Computed values

We ran DFT (r2SCAN) on Zr3NbBi [C2/m] and found that its volume is 22.9 Å³/atom.

When Cs6PbS4 [P63mc] is calculated with r2SCAN+rVV10, the volume is 39.4 Å³/atom.

When CoPd6Cu [P4/mmm] is calculated with DFT (r2SCAN), the volume is 14.2 Å³/atom.

When Sc2Ru3Cu [R-3m] is calculated with DFT (r2SCAN), the volume is 15.8 Å³/atom.

We ran r2SCAN+rVV10 on Na3TmI6 [C2] and found that its volume is 37.0 Å³/atom.

When C5H11Cl2O3V [P-1] is calculated with r2SCAN+rVV10, the volume is 10.1 Å³/atom. As measured, C5H11Cl2O3V (P-1) has a volume of 10.35 Å³/atom (173 K, diffraction).

When Hf4FeN2 [Cmcm] is calculated with DFT (r2SCAN), the volume is 14.5 Å³/atom.

When antiperovskite Ca3BiN [Pm-3m] is calculated with DFT (r2SCAN), the volume is 23.3 Å³/atom. In the lab, it shows a volume of 23.36 Å³/atom (diffraction).

We ran r2SCAN+rVV10 on Si2HI [P21] and found that its volume is 25.3 Å³/atom.

We ran DFT (r2SCAN) on Cu6CoGeS8 [F-43m] and found that its volume is 17.6 Å³/atom.

When Pd8Al21 [I41/a] is calculated with DFT (r2SCAN), the volume is 15.5 Å³/atom.

We ran DFT (r2SCAN) on Ba3Pd7Au2 [R-3m] and found that its volume is 21.0 Å³/atom.

We ran DFT (r2SCAN) on TaNiRhPd [Pmmm] and found that its volume is 13.9 Å³/atom.

We ran r2SCAN+U on BaMnSnF6 [P3] and found that its volume is 15.5 Å³/atom.

When Cs4AcO4 [C2/m] is calculated with r2SCAN+rVV10, the volume is 25.7 Å³/atom.

We ran DFT (r2SCAN) on Na3LiBe2F8 [P21/c] and found that its volume is 10.9 Å³/atom.

We ran DFT (r2SCAN) on Y3PdPt2In3 [P-62m] and found that its volume is 21.6 Å³/atom.

We ran DFT (r2SCAN) on Fe2Ni5Cu [I4/mmm] and found that its volume is 11.0 Å³/atom.

We ran DFT (r2SCAN) on La4GaGe2 [I-42d] and found that its volume is 29.6 Å³/atom.

When BaSi6 [Im-3m] is calculated with DFT (r2SCAN), the volume is 21.9 Å³/atom. As measured, BaSi6 (Cmcm) has a volume of 19.84 Å³/atom (293 K, diffraction).

When K3TbSi2O7 [P63/mcm] is calculated with DFT (r2SCAN), the volume is 15.6 Å³/atom. As measured, it has a volume of 15.61 Å³/atom (diffraction).

When C6H22N4O16P4Zn4 [P-1] is calculated with r2SCAN+rVV10, the volume is 8.6 Å³/atom. Experiment gives it a volume of 8.89 Å³/atom (293 K, diffraction).

When Na2Bi(AsO4)(CO3) [P21/m] is calculated with DFT (r2SCAN), the volume is 15.1 Å³/atom.

When BaRhSnGe2 [I4mm] is calculated with DFT (r2SCAN), the volume is 23.0 Å³/atom.

When Pt2RhS4 [Imma] is calculated with DFT (r2SCAN), the volume is 17.5 Å³/atom.

When Ce2AgO2Se2 [P-4m2] is calculated with DFT (r2SCAN), the volume is 20.0 Å³/atom.

We ran r2SCAN+rVV10 on KCuHfTeSe2 [P21/m] and found that its volume is 25.7 Å³/atom.

We ran r2SCAN+rVV10 on La8Bi3SbTe4 [R-3m] and found that its volume is 34.9 Å³/atom.

When C5H5F5O2Zn [P-1] is calculated with r2SCAN+rVV10, the volume is 10.4 Å³/atom.

We ran DFT (r2SCAN) on Gd2YMg3Rh2Pd [Amm2] and found that its volume is 21.1 Å³/atom.

When K2MnU3O12 [R-3m] is calculated with r2SCAN+U, the volume is 17.1 Å³/atom.

When FeTa4S8 [P63/mmc] is calculated with DFT (r2SCAN), the volume is 18.2 Å³/atom.